r2SCAN predicts that GdPdCd (P6̄2m) has a calculated E_gap of 0.00 eV.
SCAN predicts that Li₂Mn₃Te₄ (Cm) has a calculated E_gap of 0.17 eV.
r2SCAN+SOC gives the (11-20) surface of C40 TaSi2 (P6422) (7.9 Å film) a calculated E_gap of 0.00 eV. Measurements on bulk TaSi2 (P6422) find a band gap of 0 eV (a metal, no gap).
r2SCAN gives a (100) slab of Sr₂ZnNAs (P2₁/m) (film thickness 13.0 Å) a calculated E_gap of 0.78 eV.
HSE06 predicts that VSnO₂ (R3̄m) has a calculated E_gap of 0.00 eV.
TM predicts that a thin (010)-oriented layer of Ir₂Pt (thickness ~12 Å, Rh replacing the outermost Ir atoms) has a calculated E_gap of 0.00 eV.
HSE06 gives the (100) surface of La4InTe3 (I4/mmm) (16.0 Å film) a calculated E_gap of 0.00 eV.
PBEsol gives the (100) surface of AuCu2In4 (C2/m) (10.7 Å film) a calculated E_gap of 0.00 eV.
HSE06 predicts that a (100) slab of AuIn₈ (I4/mmm) (film thickness 9.8 Å) has a calculated E_gap of 0.00 eV.
PBEsol predicts that AgAuSnS2Te (Cc) has a calculated E_gap of 0.64 eV.
r2SCAN+SOC predicts that V5RhPt4 (P4/mmm) has a calculated E_gap of 0.00 eV.
HSE06 gives a (010) slab of Cd₃Se₂Te (Imm2) (film thickness 6.6 Å) a calculated E_gap of 2.02 eV.